r²SCAN0 gives Heusler Ru2HfSn (Fm-3m) a unit cell dimension a of 6.364 angstrom.

vdW-DF-cx gives weissbergite (TlSbS$_{2}$) a unit cell dimension a of 6.075 angstrom, a cell length b of 6.283 angstrom, a unit-cell edge length c of 11.739 angstrom, an interaxial angle alpha of 102.31 degrees, an interaxial angle β of 97.55 degrees and an angle between the a and b axes of 104.70 degrees. In experiments on TlSbS2 (P-1), a = 6.123, b = 6.293, c = 11.838 Å (on the paper's own axes).

revPBE+D3 gives colquiriite LiCaAlF$_{6}$ a unit cell dimension a of 5.066 angstrom and a unit-cell edge length c of 9.706 angstrom. Measurements on it find a = 5.007, c = 9.642 Å (diffraction).

r²SCAN predicts that AlSb has a unit cell dimension a of 6.175 angstrom. In the lab, AlSb (F-43m) shows a = 6.13 Å (single crystal, 300 K).

vdW-DF2 predicts that orthorhombic HfAu$_{3}$ (Pmmn) has a unit cell dimension a of 4.997 angstrom, a cell length b of 6.388 angstrom and a unit-cell edge length c of 5.096 angstrom.

rVV10 gives SnGeS3 (P21/c) a unit cell dimension a of 7.294 angstrom, a cell length b of 10.244 angstrom, a unit-cell edge length c of 6.978 angstrom and an interaxial angle β of 105.27 degrees. Experimentally, it has b = 10.22, c = 6.873 Å (on the paper's own axes).

GGA-PBE predicts that monoclinic LiN$_{3}$ (C2/m) has a unit cell dimension a of 5.697 angstrom, a cell length b of 3.363 angstrom, a unit-cell edge length c of 5.012 angstrom and an interaxial angle β of 108.13 degrees. In the lab, it shows a = 5.627, b = 3.319, c = 4.979 Å (on the paper's own axes).

r²SCAN predicts that orthorhombic La$_{3}$CuO$_{2}$S$_{3}$ (Pnma) has a unit cell dimension a of 14.076 angstrom, a cell length b of 3.938 angstrom and a unit-cell edge length c of 12.554 angstrom. When La3CuO2S3 (Pnma) is measured, a = 14.032, b = 3.934, c = 12.521 Å (diffraction, on the paper's own axes).

PBE+D3 predicts that tetragonal Na$_{2}$ZnGe$_{2}$Se$_{6}$ (I4/mcm) has a unit cell dimension a of 7.665 angstrom and a unit-cell edge length c of 18.680 angstrom. Measurements on it find a = 7.757, c = 18.734 Å (293 K, diffraction).

HSE06 predicts that Ba3NiTa2O9 (P-3m1) has a unit cell dimension a of 5.754 angstrom and a unit-cell edge length c of 7.081 angstrom. In experiments on it, a = 5.755, c = 7.075 Å (1:2 ordered hexagonal perovskite).

MS2 predicts that tetragonal Na$_{2}$Ti$_{2}$As$_{2}$O (I4/mmm) has a unit cell dimension a of 4.055 angstrom and a unit-cell edge length c of 15.167 angstrom. In the lab, it shows a = 4.07, c = 15.288 Å.

optB88-vdW gives monoclinic Na$_{6}$Si$_{3}$OS$_{8}$ (P2$_{1}$/c) a unit cell dimension a of 6.784 angstrom, a cell length b of 14.325 angstrom, a unit-cell edge length c of 17.439 angstrom and an interaxial angle β of 112.34 degrees.